Calculated properties

Mg4 O7 Zn3 in R3̄m (R-3m order with 14% unlike pairs) was studied in rigid-ion Morse (force field), where its volume per atom equals 9.3 A^3/atom. Within DFT (PBEsol), In4 O3 in I4/mmm is found to have a volume per atom of 16.2 A^3/atom. Ag2AlGaSe4 in I-4 (-1.6% biaxial strain in the (001) plane) was studied in HSE06@PBE, where its calculated minimum direct energy gap equals 1.804 eV. C3H3BrO2 in Cmc21 was studied in OFR2, where its strong-absorption onset (α = 10 μm⁻¹) equals 3.067 eV, its optical reflectance for 589 nm light equals 11.54 %, its 589 nm refractive index equals 2.029, its imaginary refractive index (589 nm) equals 0.000, its 193 nm refractive index equals 1.365 and its imaginary refractive index (193 nm) equals 0.323. C6 N4 in P2₁/c (at 4 GPa) was studied in rev-vdW-DF2, where its volume per atom equals 12.4 A^3/atom. SrCuSeF in P4/nmm (on the lattice of SrCuSF) was studied in r2SCAN+D3(BJ), where its electron band mass equals 0.32 m0. Au1 Cd1 K1 S2 in P2/c was studied in DFT (PBEsol), where its electron band mass equals 0.41 m0. Within DFT (PBEsol), Cd2 Hg1 Mg1 S4 in I4̄2m (+1.6% uniaxial strain along [100], other dimensions held) is found to have a directional harmonic mean hole mass ⟨1/mh*⟩⁻¹ of 0.368 m0, a median optical transition energy of 5.302 eV, an E(ε) − E(0) of 1.157 meV per atom and a tension-positive uniaxial stress of 1.138 GPa. Ti3MoCoAl5 in P4mm was studied in r2SCAN meta-GGA, where its mass density equals 4.842 g/cm^3, its mean nearest-neighbour distance equals 2.683 Å, its a-axis lattice constant equals 2.789 Å, its c-axis lattice parameter equals 19.11 Å and its average Mo-site bond length (12 nearest neighbors) equals 2.806 Å. Experimentally, unstrained CsPbBr3 (Pnma) has a volume of 39.83 Å³/atom (diffraction). Within r2SCAN meta-GGA, orthorhombic CsPbBr₃ (-0.5% biaxial strain in the (010) plane) is found to have a volume per atom of 38.2 A^3/atom. Within r2SCAN+rVV10, Mo1 S6 Sn1 V1 in P3m1 (at 3 GPa) is found to have a volume per atom of 18.3 A^3/atom. Within MACE-MPA-0 (machine-learned potential), Cl6 In1 K1 Ti1 Tl1 in R3 (+2% biaxial strain in the (11-20) plane) is found to have a volume per atom of 31.5 A^3/atom.